Computed values

At the PBEsol+D3(BJ) level, the hcp Na(0001) surface (12.4 Å film) shows a work function Φ of 3.03 eV. Measurements on Na (Im-3m) find a work function of 2.75 eV.
According to PBEsol, the B2 FeCo(110) surface (Pm-3m) (12.1 Å film) has a work function Φ of 4.92 eV.
According to PBEsol, the (010) surface of NbWMo (Fmm2) (9.0 Å film) has an average nearest-neighbor distance ⟨dNN⟩ of 2.699 Å, a height difference between the highest and lowest nuclei in the film of 6.793 Å and a minimum interatomic distance of 2.668 Å.
At the MACE-MPA-0 (machine-learned potential) level, FeMnB2 (Pmc2_1) shows an isotropic shear modulus μ (Hill approximation) of 160.6 GPa and a modulus of elasticity (Hill average) of 378.9 GPa.